formula & symmetry & theory & remark & result & measured \\
\hline
MnNiBe2 & F-43m & r2SCAN & - & largest atomic moment 2.86 μB; magnetisation 0.92 T; size of the spin polarisation at Fermi level 6 %; lead of parallel spins over the best other order 95 meV per magnetic atom & - \\
ScMnSb & P4/nmm & r2SCAN & - & largest atomic moment 3.65 μB; magnetisation 0.62 T; size of the spin polarisation at Fermi level 39 %; lead of parallel spins over the best other order 27 meV per magnetic atom & - \\
Ba2CrWO6 & I4/mmm & r²SCAN+U & - & largest atomic moment 3.04 μB; magnetisation 0.00 T; lead of parallel spins over the best other order -21.5 meV per magnetic atom & - \\
KMnBi & P4/nmm & r2SCAN & - & largest atomic moment 4.37 μB; magnetisation 0.00 T; lead of parallel spins over the best other order -234 meV per magnetic atom & ordered moment 4.5 μB (for Mn, give or take 0.1, at 8.5 K, by neutron diffraction, on a powder) \\
Tl3CrO4 & P21 & r²SCAN+U & the magnetic order is undecided & largest atomic moment 0.78 μB; magnetisation 0.07 T; lead of parallel spins over the best other order 1 meV per magnetic atom & - \\
Lu2C & R-3m & r²SCAN+rVV10 & - & largest atomic moment 0.01 μB; magnetisation 0.03 T; size of the spin polarisation at Fermi level 35 %; lead of parallel spins over the best other order 4 meV per magnetic atom & - \\
PrCr2Si2C & P4/mmm & PBE & 4f moments left out & largest atomic moment 0.73 μB; magnetisation 0.21 T; size of the spin polarisation at Fermi level 21 %; lead of parallel spins over the best other order 1.3 meV per magnetic atom & - \\
orthorhombic lutetium manganite & - & r2SCAN & - & largest atomic moment 3.23 μB; magnetisation 0.00 T; lead of parallel spins over the best other order -5 meV per magnetic atom & ordered moment 3.37 μB (for Mn, 8 K, neutron powder diffraction) \\
EuB2O3F2 & P21 & r2SCAN & the magnetic order is undecided & largest atomic moment 6.77 μB; magnetisation 1.03 T; lead of parallel spins over the best other order 0.0 meV per magnetic atom & - \\
Sr4Sn3VO12 & P21 & r²SCANh & - & largest atomic moment 0.73 μB; magnetisation 0.00 T; lead of parallel spins over the best other order 0.0 meV per magnetic atom & - \\
CsMnAuSe2 & Cmme & r²SCAN+rVV10 & - & largest atomic moment 4.17 μB; magnetisation 0.00 T; lead of parallel spins over the best other order -187 meV per magnetic atom & - \\
MnScO4 & I41/a & r2SCAN & - & largest atomic moment 1.47 μB; magnetisation 0.00 T; lead of parallel spins over the best other order -6 meV per magnetic atom & - \\
CuCl2 (copper dichloride) & Pbca & r2SCAN & the magnetic order is undecided & largest atomic moment 0.58 μB; magnetisation 0.00 T; lead of parallel spins over the best other order -1 meV per magnetic atom & CuCl2 (C2/m): ordered moment 0.5 μB (for Cu, at 2 K, by neutron diffraction, on a powder) \\
U3GeN4 & P4/mmm & r2SCAN & the magnetic order is undecided & largest atomic moment 1.10 μB; magnetisation 0.00 T; size of the spin polarisation at Fermi level 0.0 %; lead of parallel spins over the best other order -4 meV per magnetic atom & - \\
K3MnO3 & P-1 & r2SCAN & - & largest atomic moment 2.97 μB; magnetisation 0.00 T; lead of parallel spins over the best other order -45 meV per magnetic atom & - \\
Ag2MnTeO6 & P-31c & PBE & - & largest atomic moment 2.37 μB; magnetisation 0.00 T; lead of parallel spins over the best other order -9 meV per magnetic atom & - \\